{"compound": "Ti2Zn3Sb4", "space_group": "#215", "system": "under 1 GPa", "method": "DFT (LDA)", "volume per atom [Å³/atom]": 24.8}
{"compound": "B2NP", "space_group": "#115", "method": "MACE-MPA-0 (machine-learned potential)", "remark": "doubtful: it relaxed to a cell whose proportions differ from the given one's by over 8%", "volume per atom [Å³/atom]": 8.8}
{"compound": "CuAlS2", "space_group": "Amm2", "method": "DFT (LDA)", "volume per atom [Å³/atom]": 16.6, "expt.": "CuAlS2 (I-42d): volume 18.38 Å³/atom (diffraction)"}
{"compound": "NbAs (niobium arsenide)", "space_group": "#194", "method": "DFT-PBE", "volume per atom [Å³/atom]": 17.7, "expt.": "NbAs (I41md): volume 17.39 Å³/atom (diffraction)"}